At the r²SCAN level, Cs3Cu8Se6 (space group #12) shows a volume of 22.5 Å³ per atom. Experiment gives it a volume of 22.98 Å³/atom (diffraction).

According to r²SCAN+rVV10, Tl2YBiSe4 (space group #10) has a volume of 29.1 Å³ per atom.